First-principles data

According to HSE06, ZnSnPAs (P3m1, #156) has a calculated largest eigenvalue gap in the neighborhood of the Fermi level of 0.678 eV and a calculated energy separation between the highest filled and lowest empty states of 0.678 eV.
At the HSE06 level, substitutional Bi on the Mg site (BiMg) in magnesium monoxide (Bi doping level: 6.25%) (remark: doubtful: the moment doesn't fit the electron count, so bands are partly filled on this k-mesh) shows a calculated largest eigenvalue gap in the neighborhood of the Fermi level of 4.575 eV, a calculated energy separation between the highest filled and lowest empty states of 0.000 eV, a net magnetic moment of the simulation cell (spin only) of 0.752 μ_B and a largest local magnetic moment (spin contribution) of 0.185 μ_B. Measurements on undoped MgO (Fm-3m) find a band gap of 7.8 eV.
At the PBE level, substitutional As on the S site (AsS) in ordered CdS0.5Se0.5 (P3m1, #156) (1-in-9 replacement) shows a calculated largest eigenvalue gap in the neighborhood of the Fermi level of 0.593 eV and a calculated energy separation between the highest filled and lowest empty states of 0.000 eV.
At the r2SCAN+D3(BJ)-ATM level, ferroelectric orthorhombic hafnium dioxide shows a calculated largest eigenvalue gap in the neighborhood of the Fermi level of 4.946 eV and a calculated energy separation between the highest filled and lowest empty states of 4.946 eV. In experiments on HfO2 (P21/c), the band gap is 5.9 eV.
At the PBE+U level, Na3CuO2 (Ibam, #72) shows a calculated largest eigenvalue gap in the neighborhood of the Fermi level of 1.376 eV and a calculated energy separation between the highest filled and lowest empty states of 1.376 eV.
At the HSE06 level, Pb2MgSeTe2 (P3m1, #156) shows a calculated largest eigenvalue gap in the neighborhood of the Fermi level of 0.782 eV and a calculated energy separation between the highest filled and lowest empty states of 0.782 eV.
At the r²SCAN level, LiNbO2 (P63/mmc) shows a calculated largest eigenvalue gap in the neighborhood of the Fermi level of 1.844 eV and a calculated energy separation between the highest filled and lowest empty states of 1.844 eV.
According to PBEsol+D3, a neutral Al monovacancy (VAl) (site 2 of 4) in InAl2N3 (Cm, #8) (calculated in a cell of 36 atoms) has a calculated largest eigenvalue gap in the neighborhood of the Fermi level of 1.118 eV and a calculated energy separation between the highest filled and lowest empty states of 0.000 eV.
At the HSE06@PBE level, lanarkite (Pb2SO5) shows a calculated largest eigenvalue gap in the neighborhood of the Fermi level of 4.272 eV and a calculated energy separation between the highest filled and lowest empty states of 4.272 eV.
At the optB86b-vdW level, Sn substituting for Bi (site 2 of 3) in a sheet of Bi3SbTe6 (1 in 6) shows a calculated largest eigenvalue gap in the neighborhood of the Fermi level of 0.506 eV and a calculated energy separation between the highest filled and lowest empty states of 0.000 eV.
According to PBE0@PBE, gallium monoarsenide (P3m1, #156) has a calculated largest eigenvalue gap in the neighborhood of the Fermi level of 1.850 eV and a calculated energy separation between the highest filled and lowest empty states of 1.850 eV. In the lab, GaAs (zincblende, F-43m) shows a band gap of 1.42 eV (297 K, earlier measurement quoted from literature).
According to HSE06, a neutral O monovacancy (VO) (3-fold site) in ordered Hf0.75Ti0.25O2 (P-43m, #215) (calculated in a cell of 24 atoms) has a calculated largest eigenvalue gap in the neighborhood of the Fermi level of 3.356 eV and a calculated energy separation between the highest filled and lowest empty states of 1.096 eV.